DFT results

Ba3MnSb2O6 (space group P-3m1), (10-10) surface plane, 10.0 Å slab
functional: GGA-PBEsol
valence band maximum below the vacuum level: 2.86 eV

Ba3Au2In7 (space group C2/m), neutral interstitial B atom, calculated in a cell of 36 atoms
functional: GGA-PBEsol
maximum change in position of a host atom: 0.281 Å

ordered V3Sn0.5Ge0.5 (space group Pm-3)
functional: LDA
D(E) averaged from about 0.4 eV below to about 0.4 eV above EF: 1.362 states/eV per atom

Pd2Au6Al (space group C2/m), (110) surface plane, 8.7 Å slab
functional: HSE12s
remark: doubtful: it includes the strain energy of another functional's geometry
surface energy σ: 1.15 J m-2

ScV2B6 (space group P6/mmm)
functional: r²SCAN+D3(BJ)-ATM
average volume per atom: 8.3 Å^3/atom

TlInCl6 (space group C2)
functional: rev-vdW-DF2
G_VRH: 7.64 GPa
Hill-averaged Young's modulus: 19.65 GPa
largest normal-mode wavenumber at the simulation cell's Brillouin-zone center: 261.1 1/cm
enthalpy of mixing ΔH_mix from the C2/m end members InCl3 and TlCl3: 0.838 meV atom⁻¹
νH: 0.286

MgLu2Ge2 (space group P4/mbm)
functional: HISS
D(E) averaged from about 0.4 eV below to about 0.4 eV above EF: 0.188 states/eV per atom

SnGeS3 (space group P2_1/c), 2D sheet, 1L nanosheet
functional: rVV10
computed bandgap energy: 1.76 eV
experiment: bulk SnGeS3 (P21/c): band gap = 2.23 eV

Zr4AuGe (space group P4/mcc)
functional: HSE
remark: doubtful: it includes the strain energy of another functional's geometry
formation enthalpy: -0.57 eV atom⁻¹

MnPt2Se6 (space group C2/m)
functional: HLE16
net magnetic moment μ: 0.33 μB/atom

TiNb3MoNi (space group I4/mmm)
functional: HSE
formation enthalpy: -0.10 eV atom⁻¹

skutterudite SrRu4Sb12, substitutional In impurity at the Sb site, substituted fraction x = 1/24
functional: GGA-PBEsol
D(E) averaged from about 0.4 eV below to about 0.4 eV above EF: 0.560 states/eV per atom

HfZr2 (space group Cmcm), (001) surface plane, 7.6 Å slab
functional: GAM
remark: doubtful: it includes the strain energy of another functional's geometry
surface energy σ: 2.14 J m-2

InSnCrF6 (space group P3), sheet, 1 layer
functional: HSEsol
net magnetic moment μ: 0.33 μB/atom

W2MnB2 (space group P4/mbm), neutral H interstitial, 30-atom cell
functional: GGA-PBEsol
remark: not the ground state
D(E) averaged from about 0.4 eV below to about 0.4 eV above EF: 0.514 states/eV per atom
near-EF spin polarization: 11.40 %
total magnetization of the cell: 11.41 μB
largest on-site spin moment: 1.744 μB

Pt3Cu (space group R-3m), (10-10) surface plane, 4.7 Å slab
functional: HSE
D(E) averaged from about 0.2 eV below to about 0.2 eV above EF: 0.706 states/eV per atom